formula & space group & case & lab value & method & remark & result \\
\hline
ordered TiTe$_{0.25}$S$_{0.75}$ & P$\bar{6}$m2 & - & - & PBE+U & - & calculated electronic band gap 0.00 eV \\
rutile SnO$_{2}$ & P4$_{2}$/mnm & -1% [001] uniaxial strain & unstrained SnO2 (rutile, P42/mnm): band gap 3.7 eV (0 K) & DFT (PBEsol) & - & calculated lowest direct bandgap 0.946 eV \\
Al$_{3}$Te$_{4}$ & Fd$\bar{3}$m & - & - & MACE-MPA-0 (machine-learned potential) & - & Voigt–Reuss–Hill shear modulus 21.19 GPa; VRH-averaged elastic modulus E 55.78 GPa; elastic constant C$_{11}$ 66.06 GPa; elastic constant C$_{12}$ 42.99 GPa; elastic constant C$_{44}$ 31.80 GPa; ν$_{VRH}$ 0.317 \\
GeSiO$_{3}$ & Amm2 & - & - & DFT (PBEsol) & - & formation energy per atom -1.92 eV atom⁻¹ \\
BaCaTi$_{2}$O$_{6}$ & Imm2 & +1% (100) biaxial strain & - & CHGNet 0.3.0 (machine-learned potential) & - & E$_{strain}$ 1.756 meV atom⁻¹; direction-averaged in-plane stress σ$_{ip}$ (positive for tension) 2.145 GPa \\
NaYBi6 & P4/mmm & +0.75% uniaxial strain along [001] & - & PET-OMAD-S (machine-learned potential) & - & cell volume per atom 29.1 Å³ per atom \\
4H-SrMnO$_{3}$ & - & +0.8% [1$\bar{1}$00] uniaxial strain & - & DFT (PBEsol) & not the ground state & mean transverse strain ε$_{trans}$ -0.194 % \\
InAlAsSb & P3m1 & - & - & DFT (PBEsol) & - & elastic constant C$_{44}$ 21.08 GPa; ν$_{VRH}$ 0.290; Vickers hardness H$_{V}$ from an empirical formula 4.002 GPa; longitudinal wave speed c$_{L}$ in a polycrystal 4.278 km s⁻¹; transverse acoustic velocity v$_{T}$ in polycrystalline form 2.326 km s⁻¹; Debye characteristic temperature from elastic data 252.4 K \\
Si$_{5}$Ge$_{7}$ & P3 & - & - & GFN1-xTB (tight binding) & without LO-TO splitting & highest phonon wavenumber at q = 0 (without LO–TO splitting) 407 1/cm \\
Sn$_{3}$ZnS$_{4}$ & P3m1 & - & - & PW91 & doubtful: it relaxed to a cell whose proportions differ from the given one's by over 8% & cell volume per atom 29.7 Å³ per atom \\
Si$_{2}$N$_{2}$O & Cmc2$_{1}$ & - & volume 11.82 Å³/atom (diffraction) & DFT (PBEsol) & - & cell volume per atom 12.0 Å³ per atom \\
MoNbCo$_{4}$ & F$\bar{4}$3m & - & - & MACE-MPA-0 (machine-learned potential) & without LO-TO splitting & highest phonon wavenumber at q = 0 (without LO–TO splitting) 292 1/cm \\
TiSiC$_{2}$ & P6$_{3}$mc & - & - & DFT (PBEsol) & doubtful & static dielectric constant 24.4 \\
CoCuAl$_{2}$ & P4/mmm & P = 4 GPa & - & EAM (force field) & - & cell volume per atom 12.9 Å³ per atom \\
CuAgBr$_{2}$ & R3m & -3% [0001] uniaxial strain & - & GFN1-xTB (tight binding) & - & calculated electronic band gap 2.21 eV \\
ordered Sn$_{0.5}$Ge$_{0.5}$C$_{7}$ & P$\bar{4}$m2 & - & - & GFN1-xTB (tight binding) & - & cell volume per atom 7.3 Å³ per atom \\